Computed values

Experiment gives WB2 (P63/mmc) a = 2.986, c = 13.887 Å (polycrystal, Guinier X-ray powder diffraction). Experiment gives WB2 (hexagonal) a density of 12.75 g/cm³. We ran DFT (PBEsol) on hP12-tungsten diboride (P6$_3$/mmc) and found that its lattice constant a is 3.003 Å, its lattice constant c is 13.94 Å, its density is 12.54 g/cm³ and its mean distance to the nearest neighbour is 1.933 Å. We ran DFT (PBE) on orthorhombic ZrTa$_2$VN$_4$ (Cmmm) (P = 3 GPa) and found that its lattice constant a is 6.160 Å, its lattice constant b is 8.743 Å, its lattice constant c is 3.120 Å, its density is 11.07 g/cm³, its mean distance to the nearest neighbour is 2.155 Å and its mean distance from the V site to its 6 nearest neighbours is 2.126 Å. We ran PBE+D3(BJ) on hexagonal Nb$_2$S$_3$Se (P-6m2) (ordering with P-6m2 symmetry, 15% of pairs unlike) and found that its lattice constant a is 3.333 Å, its lattice constant c is 24.04 Å, its density is 5.183 g/cm³ and its mean distance to the nearest neighbour is 2.497 Å. When orthorhombic TaWCN (Pmm2) (biaxial ε$_∥$ = +2%, (001) plane) is calculated with DFT (PBEsol), the lattice constant a is 2.905 Å, the lattice constant b is 2.979 Å, the lattice constant c is 4.998 Å, the density is 15.01 g/cm³, the mean distance to the nearest neighbour is 2.220 Å and the shortest distance from Ta to its first shell of neighbours is 2.228 Å. We ran DFT (PBEsol) on tetragonal Fe$_3$PtNi$_4$ (P4/mmm) (under uniaxial strain of +0.5% in the [001] direction) and found that its lattice constant a is 5.050 Å, its lattice constant c is 3.585 Å, its density is 10.85 g/cm³, its mean distance to the nearest neighbour is 2.501 Å, its shortest distance from Pt to its first shell of neighbours is 2.525 Å and its longest distance from Pt to its first shell of neighbours is 2.552 Å. We ran DFT (PBEsol) on GaAlAsSb (P3m1) (-1% biaxial strain in the (0001) plane) and found that its lattice constant a is 4.119 Å, its lattice constant c is 6.897 Å, its density is 4.808 g/cm³, its mean distance to the nearest neighbour is 2.506 Å, its shortest distance from Al to its first shell of neighbours is 2.495 Å and its longest distance from Al to its first shell of neighbours is 2.667 Å. We ran DFT (PBE) on tetragonal Pb$_3$HfTi$_2$O$_9$ (P4/mmm) and found that its lattice constant a is 4.051 Å, its lattice constant c is 12.02 Å, its density is 8.752 g/cm³ and its mean distance to the nearest neighbour is 2.151 Å. We ran PBE+U on tetragonal Na$_2$La$_2$Mn$_3$O$_{10}$ (I4/mmm) and found that its lattice constant a is 3.814 Å and its lattice constant c is 28.11 Å. When Ba3Si4 (P42/mnm) is measured, a = 8.523, c = 11.832 Å. We ran DFT (PBEsol) on tetragonal Ba$_3$Si$_4$ (P4$_2$/mnm) and found that its lattice constant a is 8.400 Å, its lattice constant c is 11.80 Å, its density is 4.181 g/cm³, its mean distance to the nearest neighbour is 2.812 Å, its shortest distance from Si to its first shell of neighbours is 2.415 Å and its longest distance from Si to its first shell of neighbours is 2.435 Å. When trigonal Zr$_2$GeSiO$_8$ (P3) (under uniaxial strain of -1.5% in the [11-20] direction) is calculated with DFT (PBEsol), the lattice constant a is 5.859 Å, the lattice constant c is 9.713 Å, the density is 2.388 g/cm³, the mean distance to the nearest neighbour is 1.728 Å, the shortest distance from Ge to its first shell of neighbours is 1.740 Å and the longest distance from Ge to its first shell of neighbours is 1.742 Å. Experiment gives BeTe (F-43m) a density of 5.09 g/cm³. When wurtzite beryllium telluride is calculated with DFT (PBE), the lattice constant a is 3.994 Å, the lattice constant c is 6.591 Å, the density is 4.984 g/cm³ and the mean distance to the nearest neighbour is 2.451 Å. We ran DFT-LDA on monoclinic NbW$_2$Mo$_3$ (C2/m) (biaxial ε$_∥$ = -1.6%, (001) plane) and found that its lattice constant a is 9.782 Å, its lattice constant b is 3.087 Å, its lattice constant c is 6.336 Å, its density is 13.65 g/cm³, its mean distance to the nearest neighbour is 2.678 Å and its shortest distance from Mo to its first shell of neighbours is 2.670 Å. We ran DFT (r2SCAN) on GeSi3O8 (P3) and found that its lattice constant a is 5.066 Å, its lattice constant c is 8.725 Å, its density is 2.440 g/cm³, its mean distance to the nearest neighbour is 1.618 Å, its shortest distance from O to its first shell of neighbours is 1.602 Å and its longest distance from O to its first shell of neighbours is 1.733 Å. When trigonal Ag$_7$In$_3$ (P3m1) (under uniaxial strain of -1.6% in the [0001] direction) is calculated with DFT (PBE) (remark: doubtful: the k-mesh, or the interpolation on it, may be too coarse), the lattice constant a is 3.071 Å, the lattice constant c is 24.74 Å, the density is 9.038 g/cm³, the mean distance to the nearest neighbour is 2.949 Å, the shortest distance from In to its first shell of neighbours is 3.016 Å and the longest distance from In to its first shell of neighbours is 3.701 Å. We ran DFT (PBEsol) on monoclinic AsAl$_2$BN$_4$ (Cm) and found that its lattice constant a is 10.92 Å, its lattice constant b is 2.843 Å, its lattice constant c is 4.888 Å, its density is 4.300 g/cm³, its mean distance to the nearest neighbour is 1.763 Å and its β of the conventional cell is 94.85 °. When orthorhombic CdSbSnBr (Pmmn) (under uniaxial strain of -1.5% in the [010] direction) is calculated with DFT (PBEsol), the lattice constant a is 4.124 Å, the lattice constant b is 4.188 Å, the lattice constant c is 12.61 Å, the density is 6.596 g/cm³, the mean distance to the nearest neighbour is 3.026 Å and the shortest distance from Cd to its first shell of neighbours is 2.941 Å.